Computed values

When rhombohedral FeBiO₃ (temperature: 300) is calculated with Boltzmann equation in PBEsol (remark: without scattering by spins), the average lattice thermal conductivity at 300 K from the Boltzmann transport equation (PBEsol) is 3.91 W m⁻¹ K⁻¹, the PBEsol Boltzmann-transport lattice thermal conductivity κ_l along the lowest-κ direction at 300 K is 3.85 W m⁻¹ K⁻¹ and the max/min anisotropy ratio of κ_lat at 300 K from Boltzmann transport calculations using the PBEsol functional is 1.03. Experiment gives FeBiO3 (R3c) a thermal conductivity of 2.17 W/(m K) (295 K, optothermal Raman thermometry).
When SnHfO₄ [Cmmm] (temperature: 300) is calculated with Boltzmann equation in PBEsol, the average lattice thermal conductivity at 300 K from the Boltzmann transport equation (PBEsol) is 28.96 W m⁻¹ K⁻¹, the PBEsol Boltzmann-transport lattice thermal conductivity κ_l along the lowest-κ direction at 300 K is 22.49 W m⁻¹ K⁻¹, the max/min anisotropy ratio of κ_lat at 300 K from Boltzmann transport calculations using the PBEsol functional is 1.82, the phonon ⟨Γ/ω⟩ at 300 K (PBEsol, BTE) is 1.17 % and the interband tunnelling share of κ_lat at 300 K (Boltzmann equation, PBEsol functional) is 0.97 %.